Simulation summary

tetragonal LaYPt4Ga4 [#99]
functional: DFT-PBEsol
lattice parameter a: 4.156 angstrom
unit-cell parameter c: 10.69 angstrom
D_calc: 11.57 g/cm³
mean nearest-neighbour distance: 2.623 angstrom
minimum first-shell distance around Pt: 2.415 angstrom
maximum first-shell bond length around platinum: 2.555 angstrom

HfTiO4 [I-4m2], +3% uniaxial strain along [001], other dimensions held
functional: GW (G0W0 from PBE)
theoretical Eg (direct): 4.231 eV

InGaN2 [Cm], -1.5% uniaxial strain along [100]
functional: RPBE
hole effective mass (harmonic mean over directions): 0.154 m0

rutile VO2
functional: DFT (LDA)
remark: doubtful
volume: 9.4 Å3/atom
observed: volume = 9.77 Å³/atom (diffraction)